Crystal  Symmetry  experiment  Method  Result
tetragonal TaCsN₂  I4̄2d, #122  TaCsN2 (Fd-3m): band gap = 2.2 eV (powder, diffuse reflectance)  DFT-HSE06  computed least direct gap 3.32 eV
trigonal TcCs₂F₆  P3̄m1, #164  -  DFT-r2SCAN  computed least direct gap 2.88 eV
trigonal WTlCsO₄  P3m1, #156  -  HSEsol  computed least direct gap 4.58 eV; computed band gap with spin-orbit coupling 4.24 eV; density 6.50 g/cm³; energy above competing phases -1 meV/atom
monoclinic WNa₄O₅  C2/c, #15  -  DFT-PBE  computed least direct gap 3.58 eV
Mg4CdZnN4  R-3m  -  DFT-HSE06  computed least direct gap 2.22 eV
monoclinic CuCsSe₃  C2/c, #15  -  DFT-HSE06  computed least direct gap 1.33 eV
vanadium(IV) oxide(M2)  -  -  r2SCAN+U  computed least direct gap 0.73 eV
monoclinic Na₂SbAsSe₄  Pc, #7  -  DFT-HSE06  computed least direct gap 1.48 eV
cubic RuNiLaBaO₆  F4̄3m, #216  -  DFT-r2SCAN  computed least direct gap 1.33 eV
orthorhombic SBr₂ (sulfur(II) bromide)  Fdd2, #43  -  DFT-HSE06  computed least direct gap 2.80 eV
monoclinic SnO₂ (tin(IV) oxide)  Cm, #8  SnO2 (P42/mnm): band gap = 3.6 eV (300 K, optical); SnO2 (tetragonal, P42/mnm): density = 7 g/cm³  DFT-HSE06  computed least direct gap 2.45 eV; density 6.29 g/cm³; energy above competing phases 243 meV/atom
monoclinic VFeMnO₆  P2₁, #4  -  r2SCAN+U  computed least direct gap 0.90 eV